{"compound": "Ag5NI2", "space_group": "R-3m", "method": "PBE", "cell volume per atom [A^3/atom]": 24}
{"compound": "TiSn₃S₅Se₃", "space_group": "P3m1", "system": "+2.4% uniaxial deformation along [11̄00]", "method": "PBE+D3(BJ)", "uniaxial tensile stress (negative in compression) [GPa]": 2.521}
{"compound": "HfNb3", "space_group": "P2/m", "method": "r2SCAN", "remark": "doubtful", "average vF [10⁵ m/s]": 3.734}
{"compound": "Si₅C₇", "space_group": "Cm", "system": "(010)-plane biaxial strain: +1%, cell clamped out of plane", "method": "LDA", "density of states within about 0.4 eV of the Fermi energy [states/eV per atom]": 0.101}
{"compound": "Sn₂CGe", "space_group": "R3m", "system": "+1% uniaxial deformation along [11̄00]", "method": "PBEsol", "cell volume per atom [A^3/atom]": 22}
{"compound": "ordered Hf₀.₂₅Zr₀.₇₅Si", "space_group": "Pm", "method": "SevenNet-0 (machine-learned potential)", "arithmetic mean of the Voigt and Reuss shear moduli [GPa]": 58.83, "E_Hill [GPa]": 154.9, "Poisson's ratio (Voigt–Reuss–Hill average)": 0.316, "polycrystalline P-wave velocity [km/s]": 5.746, "polycrystalline shear wave velocity [km/s]": 2.978, "ΘD (elastic) [K]": 381.1}
{"compound": "HfGeO4", "space_group": "Cmmm", "method": "WC", "cell volume per atom [A^3/atom]": 11, "measured": "HfGeO4 (I41/a): volume = 10.34 Å³/atom (diffraction)"}
{"compound": "InGaAlSb3", "space_group": "P3m1", "method": "PET-MAD-S 1.6 (machine-learned potential)", "lowest optical phonon frequency at Γ (imaginary shown as negative) [cm⁻¹]": 25.87}
{"compound": "Al₃AsSb₂", "space_group": "P3m1", "method": "PBEsol0", "calculated energy gap [eV]": 1.7}
{"compound": "AgInS₂ (silver indium disulfide)", "space_group": "R3m", "method": "LDA", "calculated energy gap [eV]": 0.4, "measured": "AgInS2 (phase not stated): band gap = 1.9 eV (300 K, thermal gap)"}
{"compound": "K₂CoGaF₇", "space_group": "Imma", "method": "PBE+U", "largest atomic spin magnetic moment [μ_B]": 2.810}
{"compound": "LaTaO4", "space_group": "Cmc21", "method": "PBEsol", "calculated energy gap [eV]": 3.3}
{"compound": "CrVO₃", "space_group": "R3̄", "method": "PBE", "total magnetic moment per atom [μB/atom]": 0.2}
{"compound": "ScSb3Se3Te3", "space_group": "Cm", "method": "PBE+D3(BJ)", "cell volume per atom [A^3/atom]": 28}
{"compound": "NbS₂ (niobium(IV) sulfide)", "system": "two-dimensional crystal, cell parameters taken from VS₂", "method": "PBE", "remark": "without LO-TO splitting", "highest optical phonon frequency at Γ [cm⁻¹]": 418}
{"compound": "Li₄AgBr₅", "space_group": "I4/mmm", "system": "at 2 GPa", "method": "PBE", "effective mass of electrons [m_0]": 0.39}